We ran r2SCAN+rVV10 on NdTlSe₂ in R3̄m, rhombohedral and found that its formation energy from the elements is -1.58 eV atom⁻¹. We ran r2SCAN+rVV10 on BI₃ in P6₃/m, hexagonal and found that its volume is 38.0 A^3/atom. Experiment gives it a volume of 38.48 Å³/atom (diffraction). We ran r2SCAN+rVV10 on β-Ag₂Te and found that its net magnetic moment μ is 0.00 μB per atom. When full-Heusler SnTiNi₂ is calculated with GGA-PBEsol, the volume is 13.8 A^3/atom. In experiments on it, the volume is 14.11 Å³/atom (diffraction). We ran r2SCAN+U on CsCoFeO4 in P63 and found that its volume is 18.3 A^3/atom. When CoCrAs in P4/nmm, tetragonal is calculated with GGA-PBE, the net magnetic moment μ is 0.00 μB per atom. When CuMoTi₂Zr₂ in P4/nmm, tetragonal is calculated with r²SCAN (remark: the magnetic order is undecided), the net magnetic moment μ is 0.07 μB per atom. We ran r²SCAN on HgTi₃N in Pm3̄m, cubic and found that its ρ is 8.26 g/cm3, its atomisation energy per atom is 4.83 eV atom⁻¹ and its density of states at the Fermi energy is 0.587 per eV per atom. We ran r²SCAN on YNi5P3 in Cmcm and found that its volume is 12.9 A^3/atom. When Fe₂Mn₃O₂F₈ in Pnnm, orthorhombic is calculated with HSE, the mean AM spin splitting at the HSE06 level is 0.000 eV. When PtCs₄Cl₂ in I4/mmm, tetragonal is calculated with HSE, the calculated electronic band gap is 2.56 eV. We ran r2SCAN+rVV10 on KFeS2 in C2/c and found that its compression modulus is 24 GPa.